Calculated properties

CsNS (space group Amm2)
functional: r²SCAN+D4
electronic density of states near the Fermi level (within about 0.2 eV): 0.898 states/eV per atom
Fermi-surface average of v_F: 3.056 10⁵ m/s

AsAlO₃ (space group R3m, rhombohedral), at 1.5 gigapascals
functional: DFT-r2SCAN
harmonic mean of the directional hole effective masses: 1.429 m0

Al3Ta3N8 (space group Pm)
functional: DFT-PBEsol
volume: 13.3 Å3/atom

cubic BaZrO3 (space group Pm-3m), +1.2% uniaxial strain along [111]
functional: rigid-ion Morse (force field)
remark: without LO-TO splitting
highest phonon wavenumber at q = 0 (without LO–TO splitting): 811 1/cm
measured: unstrained BaZrO3 (cubic perovskite, Pm-3m): highest zone-centre phonon = 520 cm⁻¹ (ceramic, IR spectroscopy)